First-principles data

zincblende indium nitride / HSE06 / calculated Eg 0.34 eV; vs experiment: band gap = 0.61 eV (zincblende, direct)
Zr3Mo2WN6 (P3m1) / r2SCAN / density of states N(E) averaged over approximately EF ± 0.4 eV 0.369 states/eV per atom
monoclinic FeNiP₂Br₂ (No. 6), -3.6% (001) biaxial strain / r2SCAN (remark: doubtful: it relaxed to a cell whose proportions differ from the given one's by over 8%) / density of states N(E) averaged over approximately EF ± 0.2 eV 0.532 states/eV per atom / strain-induced change in total energy 14.83 meV atom⁻¹ / direction-averaged in-plane stress σip (positive for tension) -3.896 GPa
BiIn₃Se₃Te₃, freestanding sheet / PBEsol (remark: doubtful) / ionization potential (IP) 5.51 eV
hexagonal La₂Mn₂I (No. 187) / PET-OMat-S (machine-learned potential) / bulk elastic modulus 40 GPa
orthorhombic TiV₂NbO₈ (No. 35) / LAK / density of states N(E) averaged over approximately EF ± 0.4 eV 0.221 states/eV per atom / spin polarization P close to the Fermi level 99.82 % / largest local spin magnetic moment μ_spin 1.518 μB
monoclinic Ga₂Al₂N₃Sb (No. 6) / rSCAN (remark: doubtful: it includes the strain energy of another functional's geometry) / formation energy -0.57 eV/atom
monoclinic KFeTi₂F₁₁ (No. 12) / PBE+U / volume 14.4 Å3/atom
IrPtSi4 (P4/mmm), +4.5% shear strain between [100] and [001] / PBE / density of states N(E) averaged over approximately EF ± 0.2 eV 0.201 states/eV per atom / strain-induced change in total energy 5.294 meV atom⁻¹ / shear stress component 2.342 GPa
HfTiVN3 (P3m1) / SevenNet-l3i5 (machine-learned potential) / formation energy -1.48 eV/atom
monoclinic BiP₄TaO₁₀ (No. 7) / MACE-MPA-0 (machine-learned potential) / volume 15.4 Å3/atom
PbZr3O4F6 (Fm-3m), at 4 GPa / vdW-DF-cx / calculated Eg 2.70 eV
cubic HfSTe (No. 216) / MACE-MPA-0 (machine-learned potential) / volume 28.5 Å3/atom
B2 ruthenium aluminide / revPBE / density of states N(E) averaged over approximately EF ± 0.2 eV 0.836 states/eV per atom / Fermi velocity averaged over the Fermi surface 5.324 10⁵ m/s
rhombohedral ordered Sn₀.₂₅Si₀.₇₅ (No. 160) / GFN1-xTB (tight binding) / minimum optical phonon frequency ω_min at the Γ point (imaginary modes negative) 57.50 cm⁻¹
6H-rubidium magnesium fluoride, +1.2% (0001) biaxial strain / PET-OMat-S (machine-learned potential) / strain-induced change in total energy 1.431 meV atom⁻¹ / direction-averaged in-plane stress σip (positive for tension) 1.295 GPa
orthorhombic SrCa₃Zn₂N₄ (No. 38) / PBE+D3(BJ) / CBM effective mass 1.28 mₑ
FeCoPtNi (Pmmm), +1.6% biaxial strain in the (001) plane / PBE / net magnetization 1.41 μB/atom; vs experiment: unstrained FeCoPtNi (alloy, Fm-3m): saturation moment per atom = 1.452 μB (50 K, isothermal magnetization)
hexagonal ScVPSb (No. 186), at 20 GPa / PBE (remark: doubtful) / density of states N(E) averaged over approximately EF ± 0.2 eV 0.239 states/eV per atom
orthorhombic Fe₃Pt₄Ni₅ (No. 47) / MACE-MPA-0 (machine-learned potential) / volume 13.0 Å3/atom
WMoTe4, sheet / PBE / density of states at the Fermi energy 0.187 states/eV per atom
orthorhombic ordered W₀.₂₅Mo₀.₇₅S₂ (No. 25) / rev-vdW-DF2 (remark: doubtful: two programs disagree under rev-vdW-DF2) / reciprocal of the direction-averaged inverse hole effective mass 0.763 mₑ
orthorhombic Sc₂Hf₅ZrN₂ (No. 38), -1.5% (100) biaxial strain / PBE / volume 18.3 Å3/atom
hexagonal InVP₂Br₂ (No. 187), +0.5% (0001) biaxial strain / PBE+D3(BJ) / density of states N(E) averaged over approximately EF ± 0.2 eV 0.585 states/eV per atom / strain-induced change in total energy 0.383 meV atom⁻¹ / direction-averaged in-plane stress σip (positive for tension) 0.612 GPa